Simulation summary

cubic Cd4 S3 Se1 (P-43m, No. 215) by r2SCAN+rVV10 -> computed bandgap energy 1.36 eV
Zr3SiO8 (I-42m) by DFT (r2SCAN) -> first-step gravimetric water uptake from ice, relative to the starting solid 2.1 %
rock-salt ScAs by phonons alone in r2SCAN, at 300 K -> r2SCAN electron mean free path at room temperature, including any spin-orbit correction 30.2 nm, intrinsic (phonon-limited) resistivity ρe-ph at room temperature (r²SCAN plus SOC correction, if any) 18.03 μΩ cm
AgSn2Se3 (Immm) by r2SCAN+rVV10 -> ρ_calc 6.71 g/cm3, ΔE vs. competing phases 23 meV/atom, E_coh per atom 3.41 eV/atom, total density of states (TDOS) at EF 0.34 per eV per atom
orthorhombic As3 Ge3 K1 (Pnma, No. 62) by DFT (r2SCAN) -> bulk modulus B0 21 GPa
cubic Ge1 Mg6 O8 (Fm-3m, No. 225) by hybrid DFT (HSE06) -> total (electronic + ionic) dielectric constant 8.9
monoclinic Hf1 O4 V1 (P2/c, No. 13), temperature: 300, grain: 50 by r2SCAN+U -> r2SCAN+U BTE 4ph share of heat-carrying phonon scattering at room temperature 3.9 %, MFP above which phonons contribute half of κL at room temperature from the Boltzmann transport equation with r²SCAN+U 40.1 nm, fraction of bulk lattice thermal conductivity retained at a grain size of 50 nm (300 K, r2SCAN+U) 55.3 %
triclinic As1 In3 Se4 Zn1 (P1, No. 1) by r2SCAN+rVV10 -> γ_min for Γ-point modes with ω > 50 cm⁻¹ -0.10, mode Grüneisen parameter of the highest-frequency zone-center phonon 0.96, Raman pressure coefficient ∂ω/∂p (highest-frequency Raman line) 6.02 cm⁻¹ per GPa, dω/dP of the highest-frequency Γ-point mode 6.02 cm⁻¹ per GPa, frequency of the highest optical mode at q = 0 neglecting LO–TO splitting 234 cm⁻¹, bulk modulus under hydrostatic pressure 37 GPa
tetragonal Bi1 O2 Y2 (I4/mmm, No. 139) by r2SCAN, from the optical spectrum -> intraband plasma frequency 4.81 eV
Heusler Pd2ZrAl (Fm-3m, No. 225) by DFT (r2SCAN) -> ΔHf -0.83 eV/atom
orthorhombic Ca2 In2 S5 (Pnma, No. 62) by DFT (r2SCAN) -> ΔHf -1.46 eV/atom
Ba3Al2Sn2 (Immm) by r2SCAN+rVV10 -> mean atomic volume 35.5 Å³ per atom [experiment: volume 35.41 Å³/atom (diffraction)]
monoclinic Mo1 Nb1 S4 (Pm, No. 6) by r2SCAN, for the best-conducting or the mean polarisation -> lowest plasmon energy ħω_p (highest-conductivity or averaged polarization) 0.90 eV
La4Cu2O (I4/mmm) by r2SCAN+rVV10 -> bulk modulus B0 66 GPa
rhombohedral Hg1 Mg1 O2(01-12) slab (R-3m, No. 166) by DFT (r2SCAN) -> VBM depth below vacuum 6.08 eV
orthorhombic Ac5 Sn4 (Cmce, No. 64) by DFT (r2SCAN) -> magnetic moment per atom 0.09 Bohr magnetons per atom
chalcopyrite ZnGeP2(001) slab (I-42d, No. 122) by r2SCAN+rVV10 -> surface formation energy 1.15 J m⁻²
CuAl2-type FeGe2 by DFT (r2SCAN) -> shear modulus G 88 GPa, Young's modulus E 212 GPa
Ta2CrB2 (P4/mbm) by the Boltzmann equation for a metal (on r2SCAN's electron-phonon coupling, with PBEsol's spin-orbit correction) -> r2SCAN electron mean free path at room temperature, including any spin-orbit correction 9.9 nm, ρph(300 K) 38.78 μΩ cm, ρ(300 K) for 8 nm × 8 nm wire (r2SCAN, SOC-corrected where applicable) 47.7 μΩ cm, Drude relaxation time at room temperature (r2SCAN, with any spin-orbit correction) 24.8 fs, resistivity anisotropy ρ_max/ρ_min (r2SCAN, with any spin-orbit correction) 1.32, electrical resistivity due to phonon scattering at room temperature in the direction of highest conductivity (r²SCAN plus any spin-orbit coupling correction) 32.56 μΩ cm
monoclinic Ag2 Mn1 O4 Zn1 (P2/m, No. 10) by r2SCAN+U -> computed bandgap energy 0.75 eV
orthorhombic O3 Tb1 V1 (Pnma, No. 62) by r2SCAN+U -> bulk modulus B0 200 GPa
orthorhombic Hg3 O7 Ti2 (Cmc21, No. 36) by r2SCAN+rVV10 -> computed bandgap energy 1.24 eV
V6MnGa (P4/mmm) by r2SCAN, with independent particles -> extinction coefficient k of the film at 248 nm 3.07, n_film(248 nm) 1.51
trigonal Mn1 O6 Pd1 Se1 (P-31c, No. 163) by r2SCAN+U -> maximum magnetic moment on an individual atom 4.25 μB, spontaneous magnetization 0.00 T, ferromagnetic stabilization energy relative to the lowest competing magnetic order -10 meV per magnetic atom